DFT results

According to r2SCAN, Ba3Au2Al2 [No. 71] has a calculated band gap of 0.00 eV.
In experiments on BaCd2P2 (P-3m1), the band gap is 1.46 eV (powder, photoluminescence). According to HSE06, BaCd2P2 [P-3m1] has a calculated band gap of 1.54 eV.
At the HSE06 level, La2MnCdAs2O2 [No. 115] shows a calculated band gap of 1.84 eV.
According to HSE06, CaLa2Mn3O9 [No. 165] has a calculated band gap of 0.00 eV.
At the HSE06 level, Nb3PSe3 [No. 176] shows a calculated band gap of 0.00 eV.
At the HSE06 level, Bi3Zn2Ta3O14 [No. 166] shows a calculated band gap of 3.65 eV.
According to HSE06, Cs2YScSe4 [No. 164] has a calculated band gap of 2.44 eV.
At the HSE06 level, Cu2Mn3Sn(PO4)6 [P1] shows a calculated band gap of 1.77 eV.
At the HSE06 level, KPtNpS3 [No. 63] shows a calculated band gap of 0.00 eV.
According to HSE06, BaCuScTe2Se [No. 63] has a calculated band gap of 1.01 eV.
At the HSE06 level, LiPdIO6 [No. 163] shows a calculated band gap of 3.39 eV.
At the HSE06 level, Ba3Sr9Al4O16F4 [No. 89] shows a calculated band gap of 6.06 eV.
At the HSE06 level, RbTlGeSe2S [C2/m] shows a calculated band gap of 2.24 eV.
At the r2SCAN level, BaNiScS3 [Cmcm] shows a calculated band gap of 0.00 eV.
According to HSE06, SbHCl6 [No. 2] has a calculated band gap of 3.25 eV.
At the HSE06 level, NaCoS2 [No. 164] shows a calculated band gap of 2.03 eV.
According to HSE06, CsNpF5 [C2/c] has a calculated band gap of 4.11 eV.
At the r2SCAN level, Ti2AlSi2 [No. 127] shows a calculated band gap of 0.00 eV.
According to r2SCAN, MgMnRuGa [F-43m] has a calculated band gap of 0.00 eV.
According to HSE06, Ba4GeP4 [No. 218] has a calculated band gap of 1.67 eV.
According to r2SCAN, ScCu8Zn4 [No. 139] has a calculated band gap of 0.00 eV.
According to HSE06, InSeF [No. 12] has a calculated band gap of 1.86 eV.
At the HSE06 level, orthorhombic NdCoO3 [Pnma] (remark: 4f levels left out) shows a calculated band gap of 2.90 eV.
According to r2SCAN, Ba2LaNbO6 [Pn-3] has a calculated band gap of 3.60 eV.
At the r2SCAN level, Y2Rh4Cu2B [No. 139] shows a calculated band gap of 0.00 eV.
According to r²SCAN+U, Cs4PuO5 [No. 79] has a calculated band gap of 1.77 eV.
At the HSE06 level, Li4PbSnO6 [C2] shows a calculated band gap of 3.67 eV.
At the r2SCAN level, BaSrCe2O6 [No. 11] shows a calculated band gap of 2.54 eV.
At the r2SCAN level, MnFeN2 [No. 160] shows a calculated band gap of 0.00 eV.
At the HSE06 level, Y5SbTe5 [No. 12] shows a calculated band gap of 0.00 eV.
According to HSE06, Rb3YU2Se6 [No. 12] has a calculated band gap of 1.26 eV.
At the HSE06 level, Rb3Ag2HgF9 [P-3m1] shows a calculated band gap of 0.15 eV.